Simulation summary

HSE06 predicts that Tl2Cu3RuF12 (C2/m) has a calculated least direct gap of 2.56 eV.
HSE06 gives C12H12Cl4N2Pd (P-1) a calculated least direct gap of 2.38 eV and a calculated band gap with spin-orbit coupling of 2.27 eV.
HSE06 gives Sc2CrH6 (Fm-3m) a calculated least direct gap of 1.49 eV and a calculated band gap with spin-orbit coupling of 1.43 eV.
r2SCAN+U gives Cu2NiTaO6 (P1) a calculated least direct gap of 0.40 eV and a calculated band gap with spin-orbit coupling of 0.37 eV.
HSE06 predicts that RbZnNiCl6 (C2) has a calculated least direct gap of 1.50 eV.
HSE06 predicts that K2CdZrO4 (P2/m) has a calculated least direct gap of 4.49 eV and a calculated band gap with spin-orbit coupling of 3.94 eV.
HSE06 predicts that CrMo2S4 (C2/c) has a calculated least direct gap of 0.53 eV.
HSE06 gives double perovskite Sr2LuBiO6 a calculated least direct gap of 3.89 eV, a calculated band gap with spin-orbit coupling of 3.59 eV and a calculated least direct gap with spin-orbit coupling of 3.89 eV.
HSE06 predicts that NaHoS2 (R-3m) (remark: 4f levels left out) has a calculated least direct gap of 4.14 eV.
HSE06 gives LaCoIrO6 (P312) a calculated least direct gap of 1.73 eV.
HSE06 gives SrLaVO4 (Cc) a calculated least direct gap of 2.76 eV.
r2SCAN+rVV10 gives Mg(NH3)2I2 (C2/m) a calculated least direct gap of 4.30 eV and a calculated band gap with spin-orbit coupling of 4.11 eV.
HSE06 gives NpP2BrO8 (P-1) a calculated least direct gap of 1.86 eV.
r2SCAN predicts that Mg3(AsO4)2 (I-4) has a calculated least direct gap of 4.42 eV.
HSE06 gives CaAg2SiF8 (P2/m) a calculated least direct gap of 4.09 eV and a calculated band gap with spin-orbit coupling of 4.02 eV.
HSE06 gives K2GdF5 (Pnma) a calculated least direct gap of 9.02 eV.
HSE06 gives BaSm2CoO5 (Immm) (remark: 4f levels left out) a calculated least direct gap of 3.09 eV.
HSE06 gives C6H16N4O6 (P21/c) a calculated least direct gap of 5.63 eV and a calculated band gap with spin-orbit coupling of 5.63 eV.
HSE06 predicts that CaCeBr6 (C2/m) has a calculated least direct gap of 2.38 eV and a calculated band gap with spin-orbit coupling of 2.24 eV.
HSE06 predicts that SrAg2SiS4 (I222) has a calculated least direct gap of 2.14 eV and a calculated band gap with spin-orbit coupling of 1.71 eV. As measured, SrAg2SiS4 (tetragonal, I-42m) has a band gap of 2.08 eV.
r2SCAN predicts that ZnCo2Se4 (Fd-3m) has a calculated least direct gap of 0.84 eV.
HSE06 predicts that CsK5F6 (C2/m) has a calculated least direct gap of 7.91 eV and a calculated band gap with spin-orbit coupling of 7.85 eV.
HSE06 predicts that Tl2HfSb2O6 (C2/m) has a calculated least direct gap of 1.82 eV, a calculated band gap with spin-orbit coupling of 1.25 eV and a calculated least direct gap with spin-orbit coupling of 1.73 eV.
GW (G0W0 from r2SCAN) gives WMoSe4 (P-3m1) a calculated least direct gap of 1.68 eV, a quasiparticle weight at valence top of 0.76, a quasiparticle weight at conduction bottom of 0.76, a calculated band gap with spin-orbit coupling of 1.27 eV and a calculated least direct gap with spin-orbit coupling of 1.47 eV. Experimentally, Mo0.5W0.5Se2 (monolayer, P63/mmc) has an optical gap of 1.57 eV (monolayer, 300 K, photoluminescence). Experimentally, WMoSe4 (alloy, P63/mmc) has a smallest direct gap of 1.6 eV (80 K, reflectance).
HSE06 predicts that RbSrMgBr5 (C2/c) has a calculated least direct gap of 5.49 eV, a calculated band gap with spin-orbit coupling of 5.37 eV and a calculated least direct gap with spin-orbit coupling of 5.37 eV.
HSE06 gives KTaBr6 (F-43m) a calculated least direct gap of 2.73 eV, a calculated band gap with spin-orbit coupling of 2.54 eV and a calculated least direct gap with spin-orbit coupling of 2.54 eV.
r2SCAN predicts that Tl2Cr2TeS6 (C2/m) has a calculated least direct gap of 0.74 eV and a calculated band gap with spin-orbit coupling of 0.40 eV.
HSE06 gives TlBaO2Br (Cmcm) a calculated least direct gap of 4.00 eV, a calculated band gap with spin-orbit coupling of 3.70 eV and a calculated least direct gap with spin-orbit coupling of 4.01 eV.
HSE06 predicts that Ba2AsF7 (C2/c) has a calculated least direct gap of 7.03 eV and a calculated band gap with spin-orbit coupling of 6.97 eV.
HSE06 gives LaGa(PO4)2 (P-3) a calculated least direct gap of 7.39 eV and a calculated band gap with spin-orbit coupling of 7.20 eV.
HSE06 gives CuSe6F2 (P-1) a calculated least direct gap of 1.71 eV.
HSE06 gives pinchite (Hg5O4Cl2) a calculated least direct gap of 1.53 eV, a calculated band gap with spin-orbit coupling of 1.39 eV and a calculated least direct gap with spin-orbit coupling of 1.50 eV.